Calculated properties

Tl$_{2}$BaO$_{4}$ (space group Cmcm, no. 63), [001] axis strained uniaxially by +1.5% by r2SCAN meta-GGA → lattice parameter along the a axis 3.523 Å, lattice parameter b 11.32 Å, c lattice constant 11.11 Å, D$_{calc}$ 9.146 g cm⁻³, mean distance to the closest neighbouring atom 2.285 Å, shortest Ba nearest-neighbour distance 2.633 Å
CdI2-type HfSe$_{2}$ by HSE06+D3 → lattice parameter along the a axis 3.736 Å, c lattice constant 6.332 Å, D$_{calc}$ 7.301 g cm⁻³, mean distance to the closest neighbouring atom 2.660 Å, shortest Se nearest-neighbour distance 2.660 Å, longest Se bond length in the first coordination shell 2.660 Å [experiment: a = 3.76 Å (1T, single crystal, 20 K, electron diffraction in EELS spectrometer), density 7.46 g/cm³]